{"compound": "InCrS3", "space_group": "R3c", "method": "HSE06", "calculated band gap [eV]": 1.87}
{"compound": "AlOCl", "space_group": "Pmmn, orthorhombic", "method": "HSE06", "calculated band gap [eV]": 7.42}
{"compound": "tetragonal ZrOS", "space_group": "P4/nmm", "method": "HSE06", "calculated band gap [eV]": 1.60}
{"compound": "Ca3Zn2As2H4", "space_group": "R-3m, rhombohedral", "method": "G0W0 with spin-orbit coupling", "calculated band gap [eV]": 1.55}
{"compound": "Fe2IrPt", "space_group": "I4/mmm, tetragonal", "method": "r²SCAN", "calculated band gap [eV]": 0.00}
{"compound": "KAgTe", "space_group": "P4/nmm", "method": "HSE06", "calculated band gap [eV]": 1.67}
{"compound": "α-CrO(OH)", "space_group": "R3m, rhombohedral", "method": "HSE06+D3", "calculated band gap [eV]": 4.86, "measured": "CrO(OH) (phase not stated): optical gap = 3.0 eV (n-type inner layer of passive film on Cr, pH 8.5 buffer, photocurrent spectroscopy)"}
{"compound": "RbBiCl2F2", "space_group": "P21/m, monoclinic", "method": "HSE06", "calculated band gap [eV]": 4.99}
{"compound": "BaNiO2", "space_group": "Cmcm", "method": "r2SCAN+U", "calculated band gap [eV]": 1.71}
{"compound": "Ca2PbO4", "space_group": "Pbam, orthorhombic", "method": "r²SCAN", "calculated band gap [eV]": 1.96, "measured": "band gap = 2.94 eV (orthorhombic, powder)"}
{"compound": "Rb5Na3Te4", "space_group": "Pm, monoclinic", "method": "r2SCAN+rVV10", "calculated band gap [eV]": 2.41}
{"compound": "WSb2O6", "space_group": "Pc, monoclinic", "method": "G0W0 with spin-orbit coupling", "calculated band gap [eV]": 3.40, "measured": "WSb2O6 (P-1): band gap = 2.38 eV (nanostructure, UV-vis absorption edge of a suspension)"}
{"compound": "Au2Sb4Te3", "space_group": "P-3m1, trigonal", "method": "PBEsol", "calculated band gap [eV]": 0.00}
{"compound": "InGa2Se3", "space_group": "Cmcm", "method": "HSE06", "calculated band gap [eV]": 1.54}
{"compound": "LiYMo2O8", "space_group": "P-1", "method": "r²SCAN", "calculated band gap [eV]": 3.62}
{"compound": "Nd3Gd(BO3)4", "space_group": "P1", "method": "r²SCAN", "remark": "4f levels left out", "calculated band gap [eV]": 4.68}
{"compound": "AsOBr", "space_group": "P21, monoclinic", "method": "evGW0", "calculated band gap [eV]": 3.68}
{"compound": "Y2CF", "space_group": "P-3m1, trigonal", "method": "r²SCAN", "calculated band gap [eV]": 0.00}
{"compound": "Zn4P2Se", "space_group": "I-4m2, tetragonal", "method": "r²SCAN", "calculated band gap [eV]": 0.70}
{"compound": "Nb3SbS6", "space_group": "P-62m, hexagonal", "method": "HSE06", "calculated band gap [eV]": 0.00}
{"compound": "HfOCl2", "space_group": "Immm", "method": "HSE06", "calculated band gap [eV]": 3.85}
{"compound": "Sr3Pb5TeBr14", "space_group": "Cm, monoclinic", "method": "HSE06+D3", "calculated band gap [eV]": 2.98}
{"compound": "CaBe(CO3)2", "space_group": "C2, monoclinic", "method": "HSE06", "calculated band gap [eV]": 7.59}
{"compound": "Cs2HgTe2", "space_group": "I4/mmm, tetragonal", "method": "r²SCAN", "calculated band gap [eV]": 1.98}